DFT results

| formula | space group | expt. | theory | volume after relaxation with a machine-learning interatomic potential instead of DFT [Å^3/atom] | MLFF formation energy E_form of the MLFF-optimised structure without DFT re-optimisation [eV/atom] | MLP-predicted formation energy with respect to competing phases for a structure relaxed by the MLP only, without DFT [meV atom⁻¹] |
|---|---|---|---|---|---|---|
| tetragonal MgNi₄Ge₂ | #136 | - | a learned potential, on a structure that the potential relaxed and DFT didn't | 13.21 | -0.297 | 91 |
| cubic ZrPdAu₂ | #225 | - | a learned potential, on a structure that the potential relaxed and DFT didn't | 17.19 | -0.532 | 130 |
| orthorhombic Ba₂Ir₃Ga | #51 | - | a learned potential, on a structure that the potential relaxed and DFT didn't | 25.92 | -0.123 | 191 |
| hexagonal Ba₂HgO₂Se | #187 | - | a learned potential, on a structure that the potential relaxed and DFT didn't | 27.60 | -1.965 | 134 |
| CuS | F-43m | CuS (P63/mmc): volume 16.82 Å³/atom (55 K, diffraction), formation enthalpy -53.1 kJ/mol (298 K) | a learned potential, on a structure that the potential relaxed and DFT didn't | 17.23 | -0.154 | 100 |
| tetragonal Sr₂NiSn₂ | #127 | - | a learned potential, on a structure that the potential relaxed and DFT didn't | 27.18 | -0.405 | 218 |
| orthorhombic KVTeO₆ | #46 | - | a learned potential, on a structure that the potential relaxed and DFT didn't | 14.33 | -1.832 | -16 |
| Ni2RuCu2Ga5 | R-3m | - | a learned potential, on a structure that the potential relaxed and DFT didn't | 12.83 | -0.266 | 119 |